Calculated properties

| compound | space group | theory | result | measured |
|---|---|---|---|---|
| MgHg2ZnS4 | Pmm2 | MACE-MPA-0 (machine-learned potential) | formation energy from the elements -0.6 eV per atom | - |
| BaSrTi<sub>2</sub>O<sub>6</sub> | Cm, monoclinic | TPSS | calculated direct gap E<sub>g</sub>,dir 2.514 eV | BaSrTi2O6 (alloy, Pm-3m): smallest direct gap 3.96 eV (film, optical transmittance) |